Computed values

compound; symmetry; method; result; experiment
Cd2TeSe; P-4m2; HSE06 hybrid DFT; "calculated Eg (direct) 1.31 eV; calculated electronic band gap Eg with SOC included 1.07 eV; crystallographic density Dx 5.59 g cm⁻³; signed distance to the hull of all other phases (positive above) 16 meV per atom"; -
K2PtTe3; C2/m; HSE06 hybrid DFT; "calculated Eg (direct) 1.29 eV; calculated electronic band gap Eg with SOC included 0.59 eV"; -
SnSrSe2; P4/mmm, tetragonal; r2SCAN+rVV10; calculated Eg (direct) 0.14 eV; -
ZrPaSrNaO6; P21, monoclinic; HSE06 hybrid DFT; "calculated Eg (direct) 5.49 eV; calculated electronic band gap Eg with SOC included 5.13 eV"; -
Ta2MgO6; Pbcn, orthorhombic; HSE06 hybrid DFT; calculated Eg (direct) 4.85 eV; Ta2MgO6 (P42/mnm): optical gap = 4.28 eV (at an unstated temperature, from the absorption edge in transmission, on a single crystal)
brannerite-type V2MgO6; C2/m, monoclinic; HSE06 hybrid DFT; calculated Eg (direct) 4.17 eV; -
K2Zn2ThSe3S2; Cmcm; HSE06 hybrid DFT; "calculated Eg (direct) 2.23 eV; calculated electronic band gap Eg with SOC included 2.19 eV"; -
Li2Si4O9; P21/c, monoclinic; r2SCAN meta-GGA; calculated Eg (direct) 6.19 eV; -
Mo2Th7O16; I4/mmm, tetragonal; r2SCAN meta-GGA; calculated Eg (direct) 1.24 eV; -
W2KCs3O8; P-3m1, trigonal; r2SCAN+U; calculated Eg (direct) 5.59 eV; -
HgK2Se; Fm-3m, cubic; HSE06 hybrid DFT; "calculated Eg (direct) 2.49 eV; calculated electronic band gap Eg with SOC included 2.25 eV"; -
Sr5Ge2Po2; Cmce, orthorhombic; HSE06 hybrid DFT; "calculated Eg (direct) 1.42 eV; calculated electronic band gap Eg with SOC included 1.31 eV"; -